DFT results

LC-ωPBE run on β-GaS finished: theoretical band gap = 7.12 eV; vs experiment: band gap = 2.5 eV
DFT (PBEsol) run on RhNiCuAl2 [P3m1], pressurized to 3 GPa finished: theoretical band gap = 0.00 eV
DFT (PBEsol) run on CsBi2 [Fd-3m] finished: theoretical band gap = 0.00 eV; vs experiment: band gap = 0 eV (a metal, no gap)
HSE06+D3(BJ) run on Cd2TeCl2 [P-3m1] finished: theoretical band gap = 0.69 eV
HSE06 hybrid DFT run on CsRbNaYCl6 [F-43m] finished: theoretical band gap = 6.57 eV
HSE06 hybrid DFT run on W4Nb5 [P-3m1] finished: theoretical band gap = 0.00 eV
HSE06 hybrid DFT run on Cu2InAlO4 [P2/m] finished: theoretical band gap = 2.10 eV
HSE06 hybrid DFT run on Sr3NiSb2O9 [P-3m1] finished: theoretical band gap = 2.36 eV
PBEsol+DMFT run on SrCoCuGe2 [I-4m2], cell parameters taken from SrPdCuGe2 finished: theoretical band gap = 0.00 eV
r2SCAN meta-GGA run on Rb4MoS4 [P-43m] finished: theoretical band gap = 0.82 eV
rVV10 run on Xe [Im-3m] finished: theoretical band gap = 5.71 eV; vs experiment: Xe (Fm-3m): band gap = 9.28 eV (experimental value quoted from Haensel et al.)
HSE06 hybrid DFT run on Rb4Mg2SnSi [Amm2], cell parameters taken from Cs4Mg2SnSi finished: theoretical band gap = 0.21 eV
r2SCAN+rVV10 run on SbInO3 [Cm] finished: theoretical band gap = 3.42 eV
optB88-vdW run on Ti6In2N [P-3m1], pressurized to 4.5 GPa finished: theoretical band gap = 0.00 eV
r2SCANh run on Cd5OS4 [I-4m2] finished: theoretical band gap = 1.72 eV
HSE06 hybrid DFT run on Au3Cu2 [P-3m1], ε_[11-20] = +3.6%, uniaxial finished: theoretical band gap = 0.00 eV
HISS run on C20H8Cl4N2 [P2_1/c], pressurized to 3 GPa finished: theoretical band gap = 0.81 eV
HSEsol run on Cu2S3 [R-3m] finished: theoretical band gap = 0.00 eV
DFT (PBEsol) run on MnFe3Pb4 [R3] finished: theoretical band gap = 0.00 eV
HSE06 hybrid DFT run on Pb3CdTe4 [R-3m] finished: theoretical band gap = 0.81 eV
HSE06+D3(BJ) run on In4Te2SeS [R3m] finished: theoretical band gap = 0.85 eV
DFT (PBEsol) run on Sn2SSe, free-standing 2D crystal, under an in-plane biaxial strain of +0.75% finished: theoretical band gap = 1.00 eV
HSE06 hybrid DFT run on CrGaSe3 [P2_1/m], ↑↓↑↓ spin stacking of (010) planes finished: theoretical band gap = 1.62 eV
HSE06 hybrid DFT run on Ge3NO4F3 [R3] finished: theoretical band gap = 2.83 eV
HSE06 hybrid DFT run on AgCu2MnSe4 [P1] finished: theoretical band gap = 0.00 eV
HSE06 hybrid DFT run on MgZn4S3Se2 [R3m] finished: theoretical band gap = 2.55 eV
optB86b-vdW run on Ta4AuC2As [P-6m2], biaxially strained by -0.8% in the (0001) plane finished: theoretical band gap = 0.00 eV
optB88-vdW run on Pt2GaSn [Fdd2] finished: theoretical band gap = 0.00 eV
r2SCAN+rVV10 run on Ti6TeS [Pm] finished: theoretical band gap = 0.00 eV
DFT-LDA run on In5GaSb6 [P3m1], pressurized to 2 GPa finished: theoretical band gap = 0.00 eV
HISS run on GaAl3N3Sb [Cm] finished: theoretical band gap = 0.00 eV
evGW@r2SCAN run on B7PAs2Sb4 [R3m] finished: theoretical band gap = 1.16 eV